DFT results

Task: estimate the r2SCAN+D3(BJ) result for YInO3 (Pnma) (+1.6% biaxial strain in the (010) plane, other dimensions held) (remark: without LO-TO splitting).
Answer: highest phonon wavenumber at q = 0 (without LO–TO splitting) 598 1/cm
Experiment gives unstrained YInO3 (P63cm) a highest zone-centre phonon of 611 cm⁻¹ (powder, 295 K, Raman).

Task: estimate the PBEsol result for BeZnHgTe3 (Cc, no. 9) (remark: without LO-TO splitting).
Answer: highest phonon wavenumber at q = 0 (without LO–TO splitting) 454 1/cm

Task: estimate the r2SCAN result for ScCuSn (P63mc, no. 186) (remark: without LO-TO splitting).
Answer: highest phonon wavenumber at q = 0 (without LO–TO splitting) 252 1/cm

Q: What does PBEsol give for D0a TiCu3 (uniaxial [100] strain of -1.5%, laterally clamped) (remark: without LO-TO splitting)?
A: The highest phonon wavenumber at q = 0 (without LO–TO splitting) is 288 1/cm.

Task: estimate the PBEsol result for Nb (Fddd) (remark: without LO-TO splitting).
Answer: highest phonon wavenumber at q = 0 (without LO–TO splitting) 229 1/cm

Q: What does PBEsol give for CdZn2Te3 (P3m1) (remark: without LO-TO splitting)?
A: The highest phonon wavenumber at q = 0 (without LO–TO splitting) is 195 1/cm.

Q: What does PBEsol give for rocksalt InN (applied [110]–[001] shear of +6.75%) (remark: without LO-TO splitting)?
A: The highest phonon wavenumber at q = 0 (without LO–TO splitting) is 274 1/cm.
Experiment gives InN (F-43m) a highest zone-centre phonon of 457 cm⁻¹ (film, Raman scattering).

Task: estimate the PBEsol result for Lu3TaN4 (Cmmm, no. 65) (remark: without LO-TO splitting).
Answer: highest phonon wavenumber at q = 0 (without LO–TO splitting) 609 1/cm

Q: What does PBEsol0 give for spinel Ni2GeO4 (biaxially strained by +1% in the (001) plane) (remark: without LO-TO splitting)?
A: The highest phonon wavenumber at q = 0 (without LO–TO splitting) is 779 1/cm.

Task: estimate the PET-MAD-S 1.6 (machine-learned potential) result for Na4ZnAs2 (R-3m, no. 166) (biaxially strained by -1.6% in the (0001) plane) (remark: without LO-TO splitting).
Answer: highest phonon wavenumber at q = 0 (without LO–TO splitting) 339 1/cm

Task: estimate the PBEsol result for Y2NiGa (P4/mmm, no. 123) (remark: without LO-TO splitting).
Answer: highest phonon wavenumber at q = 0 (without LO–TO splitting) 176 1/cm

Q: What does r2SCAN give for Cs2KCuF6 (Fm-3m) (-1.6% biaxial strain in the (111) plane) (remark: without LO-TO splitting)?
A: The highest phonon wavenumber at q = 0 (without LO–TO splitting) is 498 1/cm.

Q: What does MACE-MPA-0 (machine-learned potential) give for BaGa2As2 (R-3m, no. 166) (remark: without LO-TO splitting)?
A: The highest phonon wavenumber at q = 0 (without LO–TO splitting) is 240 1/cm.

Q: What does PBEsol give for Ba2LaTaO6 (R-3, no. 148) (biaxially strained by -2% in the (0001) plane) (remark: without LO-TO splitting)?
A: The highest phonon wavenumber at q = 0 (without LO–TO splitting) is 795 1/cm.

Q: What does rVV10 give for MoP (P-6m2) (remark: without LO-TO splitting)?
A: The highest phonon wavenumber at q = 0 (without LO–TO splitting) is 388 1/cm.
In the lab, MoP (P-6m2) shows a highest zone-centre phonon of 409 cm⁻¹ (single crystal, Raman at room temperature).

Task: estimate the PET-OMAD-S (machine-learned potential) result for KNaS (Pnma, no. 62) (remark: without LO-TO splitting).
Answer: highest phonon wavenumber at q = 0 (without LO–TO splitting) 332 1/cm

Task: estimate the PBEsol result for α-PbO2-type GeO2 (Pbcn, no. 60) (applied [001]–[010] shear of +5.4%) (remark: without LO-TO splitting).
Answer: highest phonon wavenumber at q = 0 (without LO–TO splitting) 792 1/cm
When unstrained GeO2 (rutile, P42/mnm) is measured, the highest zone-centre phonon is 870 cm⁻¹ (B2g Raman).

Task: estimate the HISS result for Nb2MoPd (P4/mmm, no. 123) (remark: without LO-TO splitting).
Answer: highest phonon wavenumber at q = 0 (without LO–TO splitting) 267 1/cm

Q: What does MACE-MPA-0 (machine-learned potential) give for Pd3Al (Pm-3m) (remark: without LO-TO splitting)?
A: The highest phonon wavenumber at q = 0 (without LO–TO splitting) is 215 1/cm.

Q: What does PBEsol give for AuInSn2 (P4mm, no. 99) (remark: without LO-TO splitting)?
A: The highest phonon wavenumber at q = 0 (without LO–TO splitting) is 113 1/cm.

Q: What does PBEsol give for ordered PbS0.5Se0.5 (I41/amd, no. 141) (at p = 2 GPa) (remark: without LO-TO splitting)?
A: The highest phonon wavenumber at q = 0 (without LO–TO splitting) is 189 1/cm.

Task: estimate the PBEsol result for ZnSc2SeTe3 (P1, no. 1) (remark: without LO-TO splitting).
Answer: highest phonon wavenumber at q = 0 (without LO–TO splitting) 271 1/cm

Q: What does HSE06+D3 give for α-O (C2/m) (remark: without LO-TO splitting)?
A: The highest phonon wavenumber at q = 0 (without LO–TO splitting) is 1733 1/cm.

Q: What does r2SCAN give for Au2TiSe3 (Imm2, no. 44) (remark: without LO-TO splitting)?
A: The highest phonon wavenumber at q = 0 (without LO–TO splitting) is 331 1/cm.